First-principles data

* SiC (P6₃/mmc): rev-vdW-DF2 (remark: without LO-TO splitting) highest phonon wavenumber at q = 0 (without LO–TO splitting) 996 cm^-1 [lab value: SiC (3-layer polytype, F-43m): highest zone-centre phonon = 795 cm⁻¹ (Raman)]
* tetragonal SiS2 (I-42d), -0.75% biaxial strain in the (001) plane: PET-OMat-S (machine-learned potential) (remark: without LO-TO splitting) highest phonon wavenumber at q = 0 (without LO–TO splitting) 528 cm^-1 [lab value: unstrained SiS2 (bulk chain structure of edge-sharing tetrahedra, Ibam): highest zone-centre phonon = 630 cm⁻¹ (Raman)]
* Rb₃K₃Cu₂O₂ (P-4m2): SevenNet-0 (machine-learned potential) (remark: without LO-TO splitting) highest phonon wavenumber at q = 0 (without LO–TO splitting) 254 cm^-1
* Cu₆CdCl₈ (Fm-3m): PET-MAD-S 1.6 (machine-learned potential) (remark: without LO-TO splitting) highest phonon wavenumber at q = 0 (without LO–TO splitting) 252 cm^-1
* La₃Al₃N₂O₆ (Cm): MACE-MPA-0 (machine-learned potential) (remark: without LO-TO splitting) highest phonon wavenumber at q = 0 (without LO–TO splitting) 890 cm^-1
* SrHF (F-43m): DFT (LDA) (remark: without LO-TO splitting) highest phonon wavenumber at q = 0 (without LO–TO splitting) 871 cm^-1
* Al2TeSe (R3m): PBE+D3(BJ) (remark: without LO-TO splitting) highest phonon wavenumber at q = 0 (without LO–TO splitting) 446 cm^-1
* YGaN₂ (P-4m2): DFT (LDA) (remark: without LO-TO splitting) highest phonon wavenumber at q = 0 (without LO–TO splitting) 614 cm^-1